{"formula": "N3TiVZr", "sg": "P3m1, No. 156", "case": "biaxially strained by -3% in the (11-20) plane", "xc": "r²SCAN", "volume [Å³ per atom]": 10}
{"formula": "Ba4Fe", "sg": "Pm-3m, No. 221", "xc": "HSE06", "volume [Å³ per atom]": 56}
{"formula": "C10H12N4O5S", "sg": "P1, No. 1", "xc": "HSE06+D3", "volume [Å³ per atom]": 9, "expt.": "volume 9.57 Å³/atom (293 K, diffraction)"}
{"formula": "InNZr3", "sg": "Pm-3m, No. 221", "xc": "PET-OMat-S (machine-learned potential)", "volume [Å³ per atom]": 18}
{"formula": "Ba2FeCu3Ga10", "sg": "Cm", "case": "at 10 GPa", "xc": "PBEsol", "volume [Å³ per atom]": 16}
{"formula": "Mo3W4", "sg": "R-3m, No. 166", "case": "biaxially strained by -1.2% in the (0001) plane", "xc": "HSE06", "volume [Å³ per atom]": 15}
{"formula": "S5TaW", "sg": "C2/c, No. 15", "xc": "r²SCAN", "volume [Å³ per atom]": 21}
{"formula": "Co4GaMn3", "sg": "I41/amd, No. 141", "xc": "MACE-MPA-0 (machine-learned potential)", "volume [Å³ per atom]": 12}
{"formula": "CFN2Nd", "sg": "Cmcm, No. 63", "xc": "PBEsol", "volume [Å³ per atom]": 12}
{"formula": "Ga4Se3Te", "sg": "Cm, No. 8", "xc": "HSE06+D3", "volume [Å³ per atom]": 27}
{"formula": "Ag4La5Sn", "sg": "P4/mmm, No. 123", "xc": "PBEsol", "volume [Å³ per atom]": 27}
{"formula": "La3PbRu", "sg": "Pm-3m, No. 221", "xc": "r²SCAN", "volume [Å³ per atom]": 32}